First-principles data

DFT (r2SCAN) gives intermetallic MoCu5 (space group R32) a magnetic moment per atom of 0.2 μ_B/atom.
DFT (r2SCAN) gives layered perovskite Sr2VO4 a magnetic moment per atom of 0.1 μ_B/atom.
DFT (PBEsol) gives spinel ZnCr2Se4 a magnetic moment per atom of 0.9 μ_B/atom. When it is measured, the saturation moment per atom is 0.82 μB (spinel, in a saturating field, 5 K, magnetometry).
hybrid DFT (HSE06) gives a (110) slab of FeCoSb4 (iron cobalt antimonide) (space group P2/m) (film thickness 8.4 Å) a magnetic moment per atom of 0.5 μ_B/atom.
r2SCAN+rVV10 gives K2NiO2 (space group I4/mmm) a magnetic moment per atom of 0.4 μ_B/atom.
DFT (r2SCAN) predicts that intermetallic Ti3VFe4 (space group P4/mmm) (remark: doubtful) has a magnetic moment per atom of 0.1 μ_B/atom.
hybrid DFT (HSE06) gives CoPdNi4 (space group P4mm) (remark: doubtful: the cell isn't fully relaxed) a magnetic moment per atom of 1.0 μ_B/atom.
DFT (LDA) predicts that a (010) slab of Rb2TiF5 (rubidium titanium fluoride) (space group Immm) (film thickness 6.3 Å) has a magnetic moment per atom of 0.1 μ_B/atom.
TM predicts that a sheet of ZrVSe4 (space group P2/m) (2 layers) has a magnetic moment per atom of 0.2 μ_B/atom.
DFT (PBEsol) gives a slab cut parallel to the (100) plane of intermetallic YTi2Ir2 (approximately 8 Å thick, indexed in the ordered unit cell, with Rh on the outermost Ir sites) a magnetic moment per atom of 0.2 μ_B/atom.
HSE06+D3(BJ) predicts that Ru2Ag3AuO10 (ruthenium silver gold oxide) (space group Pmm2) (remark: doubtful: a missing or small moment may come from starting with too little spin, or none) has a magnetic moment per atom of 0.0 μ_B/atom.
DFT (r2SCAN) predicts that a slab cut parallel to the (0001) plane of intermetallic Ta5Mo2 (approximately 13 Å thick, {111} in cubic notation, with vanadium replacing the outermost tantalum) has a magnetic moment per atom of 0.4 μ_B/atom.
hybrid DFT (HSE06) predicts that the (010) surface of RbCo3O6 (space group C2/m) (8.4 Å film) has a magnetic moment per atom of 0.4 μ_B/atom.
r2SCAN+rVV10 gives intermetallic Fe4Pt3Pd2 (space group C2/m) a magnetic moment per atom of 1.6 μ_B/atom.
HSEsol gives the (010) surface of BaMnF4 (space group Cmc21) (22.6 Å film) (remark: not the ground state) a magnetic moment per atom of 0.8 μ_B/atom.
r2SCAN+rVV10 predicts that a (010) slab of MoInO4 (molybdenum indium oxide) (space group Cmmm) (film thickness 10.2 Å) has a magnetic moment per atom of 0.2 μ_B/atom.